Calculated properties

Compound	Symmetry	System	Functional	Result	measured
triclinic B<sub>2</sub>NOF<sub>7</sub>	P1, no. 1	-	r²SCAN+rVV10	total magnetic moment per atom 0.00 Bohr magnetons per atom	-
rhombohedral Na<sub>6</sub>LaSb<sub>3</sub>	R-3m, no. 166	temperature: 900, bands: hse06	Boltzmann transport with scattering in proportion to the density of states (r²SCAN's bands fitted to HSE06's, with spin-orbit coupling)	Seebeck coefficient α (no doping, 900 K, 1/τ ∝ DOS) 11 μV K⁻¹	-
monoclinic Hg(IO<sub>3</sub>)<sub>2</sub>	P2<sub>1</sub>/c, no. 14	-	an optimally tuned hybrid (PBE-based, with a spin-orbit correction)	computed E<sub>g</sub>^dir − E<sub>g</sub> (optimally tuned hybrid) 0.27 eV	-
orthorhombic TiTa<sub>4</sub>B<sub>10</sub>	Cmmm, no. 65	-	r²SCAN	computed electronic band gap 0.00 eV	-
orthorhombic SmMoO<sub>3</sub>	Pnma, no. 62	-	r²SCAN	mean atomic volume 12.6 Å³/atom	-
hexagonal Ni<sub>3</sub>In<sub>2</sub>Sn	P6/mmm, no. 191	-	r²SCAN	total magnetic moment per atom 0.00 Bohr magnetons per atom	-
alpha-As<sub>2</sub>Te<sub>3</sub>	-	temperature: 300, bands: hse06, carriers: holes, doping: 19	strained cells' levels (r²SCAN, without spin-orbit coupling)	hole deformation potential 2.5 eV	-
rhombohedral WSeS	R3m, no. 160	-	HSE06+D3	computed E<sub>g</sub> (direct) 2.41 eV; computed SOC-corrected band gap 1.08 eV; mass density 9.19 g/cc; energy relative to competing phases 7 meV per atom	WSeS (R3m): optical gap = 1.77 eV (film, 1 layer, 295 K, micro-photoluminescence peak); WSeS (alloy, P63/mmc): optical gap = 1.77 eV (1 layer, micro-photoluminescence peak)